Simulation summary

Within PBEsol, ordered CoGe₀.₂₅Si₀.₇₅ (P2₁) (+0.5% uniaxial strain along [001]) is found to have a computed electronic band gap of 0.00 eV.
Within PBE, ordered Hg₀.₂₅Mg₀.₇₅S₀.₇₅Se₀.₂₅ (P3m1) is found to have a crystal density of 3.732 g/cm³, a nearest-neighbor distance averaged over all atoms of 2.501 angstrom, an a of 4.138 angstrom, a unit-cell edge length c of 13.46 angstrom and a mean distance between the magnesium site and the 4 closest atoms of 2.518 angstrom.
LuNbO₄ (P-4m2) was studied in PBE, where its volume equals 11.5 A^3/atom.
Within HSEsol, NbO₄V (Pc) (+1.6% biaxial strain in the (001) plane) is found to have a net magnetization of 0.33 μB/atom.
Within PBE, In3Sc2AlN6 (P31m) is found to have a ΔHf of -0.74 eV atom⁻¹.
Within PET-MAD-S 1.6 (machine-learned potential), BiInIr (F-43m) (remark: without LO-TO splitting) is found to have a top zone-centre optical mode of 130 1/cm.
Within PBEsol, Th2P2SeS (P21/m) (at 1 GPa) is found to have a computed electronic band gap of 0.00 eV.
Within PBE, AlH3 (Cmcm) is found to have a volume of 10.0 A^3/atom. As measured, AlH3 (Pnnm) has a volume of 9.52 Å³/atom (293 K, diffraction).
ordered SnS₁.₂₅Se₀.₇₅ (Cm) (-3% uniaxial strain along [010]) was studied in PBE+D3(BJ), where its average electron effective mass equals 0.35 m₀.
Within PBEsol, B2 GaRu (Pm-3m) (on the lattice of RuAl) is found to have a near-Fermi-level density of states (DOS, window half-width ≈ 0.2 eV) of 0.851 states/eV per atom, a mean Fermi speed of 5.009 10⁵ m/s, a Drude plasma energy ħω_p averaged over directions of 7.615 eV and a ⟨ρλ⟩ (orientational average) of 5.660 10⁻¹⁶ Ω m².
Within AM05, Ag₃Hg₂Zr₃ (Pmm2) (remark: doubtful: it includes the strain energy of another functional's geometry) is found to have a ΔHf of -0.04 eV atom⁻¹.
Within PBE, Au₂Cu₂In (P3m1) (remark: doubtful: it includes the strain energy of another functional's geometry) is found to have a ΔHf of 0.11 eV atom⁻¹.
Within CHGNet 0.3.0 (machine-learned potential), PtNiSi2 (P21) (+3% biaxial strain in the (001) plane, other dimensions held) is found to have a total energy per atom referenced to zero strain of 18.52 meV atom⁻¹ and a mean in-plane stress σ∥ (positive = tensile) of 6.556 GPa.
ordered SbOBr₀.₅I₀.₅ (P4mm) was studied in LDA (remark: doubtful), where its hole effective mass mh* harmonically averaged over directions equals 0.565 m₀.
Within WC, NbTaAl6 (C2/m) is found to have a near-Fermi-level density of states (DOS, window half-width ≈ 0.2 eV) of 0.141 states/eV per atom.
Co₂FeTe₄ (C2/m) was studied in SCAN, where its computed electronic band gap equals 0.00 eV.